[DFT-PBEsol] BaCo2Sn2 (I4/mmm), with the lattice vectors of BaIr2Sn2: density of states within about 0.2 eV of the Fermi level = 0.723 states/eV per atom, spin polarisation near the Fermi level = 18.52 %, largest spin moment on one atom = 0.445 μB
[DFT-PBEsol] calcium orthosilicate (Pbam): volume = 11.0 Å³/atom [expt.: Ca2SiO4 (P21/c): volume 12.38 Å³/atom (diffraction)]
[r²SCAN+D3(BJ)-ATM] moganite (SiO2) (C2/c) (remark: without LO-TO splitting): highest zone-center phonon = 1199 cm-1 [expt.: SiO2 (P42/mnm): highest zone-centre phonon 966.2 cm⁻¹ (Raman)]
[DFT-HSE06] Be4S3O (P-43m): energy of mixing from BeS and BeO in the F-43m structure = 195.8 meV/atom
[DFT-HSE06] InAl2P2Sb (I-4m2), pressure: 4 GPa: calculated smallest direct gap = 1.719 eV
[DFT-r2SCAN] Nb3MoV8 (P-4m2): volume = 14.8 Å³/atom
[DFT-HSE06] SnGeSi6 (P-42m): formation energy = 0.08 eV/atom
[r²SCAN+SOC] AuCu4In (F-43m): formation energy = -0.03 eV/atom